Calculated properties

Th5AsS4 [No. 71] by r2SCAN → mean atomic volume 24.2 Å^3/atom
Hf-Nb-Sn compound Hf2NbSn [No. 63] by r2SCAN → mean atomic volume 20.5 Å^3/atom
geikielite (MgTiO3) [R-3] by r2SCAN+U → mean atomic volume 10.3 Å^3/atom; vs experiment: volume = 10.25 Å³/atom (diffraction)
gadolinium chloride (Gd2Cl3) [No. 12] by r2SCAN → mean atomic volume 27.5 Å^3/atom; vs experiment: volume = 26.74 Å³/atom (diffraction)
titanium niobium nitride (Ti3NbN4) [No. 221] by r2SCAN → mean atomic volume 9.8 Å^3/atom
copper niobium oxide (CuNbO3) [No. 161] by r2SCAN+U → mean atomic volume 11.2 Å^3/atom; vs experiment: CuNbO3 (C2/m): volume = 13.54 Å³/atom (diffraction)
InSbSe [No. 6] by r2SCAN+rVV10 → mean atomic volume 33.4 Å^3/atom
ruthenium phosphide (RuP) [No. 14] by r2SCAN → mean atomic volume 13.4 Å^3/atom